Crystal	Space group	measured	Method	Mean atomic volume [Å^3/atom]
Sr4PdAu3	Pmm2	-	GGA-PBEsol	28.0
SrPt2SnAs	P2_1/m	-	PET-OMAD-S (machine-learned potential)	21.0
BaPdP	P63/mmc	-	r²SCAN	24.4
Mg5HfAg4	P4/mmm	-	PET-OMAD-S (machine-learned potential)	18.4
MgY2Pd3	P4/mmm	-	GGA-PBEsol	19.1
Sc4AsTe4	I4/m	-	HISS	26.6
YAsO4	P6_222	YAsO4 (I41/amd): volume 12.40 Å³/atom (diffraction)	HSE06	22.8
TiSiC2	P3m1	-	MACE-MPA-0+D3(BJ) (machine-learned potential)	11.3
TiRuPtAl	P4mm	-	r²SCAN+D3(BJ)	14.2
K4CuAgSbBi	Cm	-	r²SCAN	34.1
La3Mo2WN6	C2/m	-	HISS	14.2
ordered ZrTe0.5Se0.5	Pmc2_1	-	GGA-PBEsol	22.0